DFT results

| formula | symmetry | system | theory | remark | result | observed |
|---|---|---|---|---|---|---|
| Fe3Co | Cmmm, orthorhombic | +0.8% strain applied along the [100] axis | PBEsol | - | unit cell dimension a 2.807 Å; cell length b 3.953 Å; c 7.908 Å; mass density 8.572 g/cm3; mean nearest-neighbour distance 2.416 Å; minimum distance from Fe to its nearest neighbors 2.414 Å | - |
| TiO2(B) | C2/m, monoclinic | under biaxial strain of -2% in the (001) plane | PBEsol | - | unit cell dimension a 11.93 Å; cell length b 3.659 Å; c 6.638 Å; mass density 3.819 g/cm3; mean nearest-neighbour distance 1.836 Å; minimum distance from Ti to its nearest neighbors 1.767 Å | TiO2 (C2/m): a = 12.197, b = 3.754, c = 6.535 Å (on the paper's own axes); unstrained TiO2 (TiO2(B), monoclinic, C2/m): density = 3.73 g/cm³ |
| ordered Hf0.25Zr0.25Ti0.5O2 | I-4, tetragonal | under biaxial strain of +1.2% in the (001) plane | PBE | - | unit cell dimension a 5.047 Å; c 10.44 Å; mass density 6.166 g/cm3; mean nearest-neighbour distance 1.919 Å; minimum distance from O to its nearest neighbors 1.867 Å; longest O–X distance (X = first-shell neighbor) 1.869 Å | - |
| NbMo3S8 | Pmm2, orthorhombic | under biaxial strain of +2.4% in the (010) plane | r2SCAN+D3(BJ) | - | unit cell dimension a 3.292 Å; cell length b 12.07 Å; c 5.704 Å; mass density 4.668 g/cm3; mean nearest-neighbour distance 2.427 Å; minimum distance from S to its nearest neighbors 2.417 Å | - |
| Ni2GeSi | Pmn21 | -3.6% uniaxial strain along [100] | PBE | - | unit cell dimension a 3.280 Å; cell length b 5.442 Å; c 5.804 Å; mass density 6.993 g/cm3; mean nearest-neighbour distance 2.328 Å; minimum distance from Ni to its nearest neighbors 2.282 Å | - |
| ZnSiN2 | P-6m2, hexagonal | at 1.5 GPa | r2SCAN+rVV10 | - | unit cell dimension a 3.149 Å; c 5.353 Å; mass density 4.388 g/cm3; mean nearest-neighbour distance 1.818 Å; minimum distance from Si to its nearest neighbors 1.818 Å; longest Si–X distance (X = first-shell neighbor) 1.818 Å | - |
| Na3CuO3 | P4_2/mnm, tetragonal | - | PBEsol | - | unit cell dimension a 9.164 Å; c 4.436 Å; mass density 3.219 g/cm3; mean nearest-neighbour distance 2.013 Å; minimum distance from Cu to its nearest neighbors 1.823 Å; longest Cu–X distance (X = first-shell neighbor) 1.874 Å | - |
| CdSnF6 | R-3, rhombohedral | - | PBE | doubtful | unit cell dimension a 5.643 Å | a = 5.37, c = 14.47 Å (diffraction) |
| ordered ZnIn0.5Al1.5O4 | Cm, monoclinic | under biaxial strain of -3% in the (100) plane | PBE | - | unit cell dimension a 17.62 Å; cell length b 3.084 Å; c 5.380 Å; mass density 5.191 g/cm3; mean nearest-neighbour distance 1.909 Å; minimum distance from Al to its nearest neighbors 1.773 Å | - |
| HfTi2NiSi4 | Pm | - | PBEsol | - | unit cell dimension a 4.941 Å; cell length b 3.730 Å; c 6.529 Å; mass density 6.249 g/cm3; mean nearest-neighbour distance 2.415 Å; conventional unit-cell parameter β 100.5 deg | - |
| Ti2CoNi3Si6 | Amm2, orthorhombic | +3% strain applied along the [001] axis | PBEsol | - | unit cell dimension a 3.818 Å; cell length b 10.86 Å; c 7.930 Å; mass density 5.040 g/cm3; mean nearest-neighbour distance 2.341 Å; minimum distance from Ni to its nearest neighbors 2.335 Å | - |
| ordered Si0.5Ge0.5 | R-3m, rhombohedral | under biaxial strain of -2% in the (0001) plane | PBE | - | unit cell dimension a 3.887 Å; c 19.61 Å; mass density 3.910 g/cm3; mean nearest-neighbour distance 2.398 Å; minimum distance from Si to its nearest neighbors 2.374 Å; longest Si–X distance (X = first-shell neighbor) 2.427 Å | - |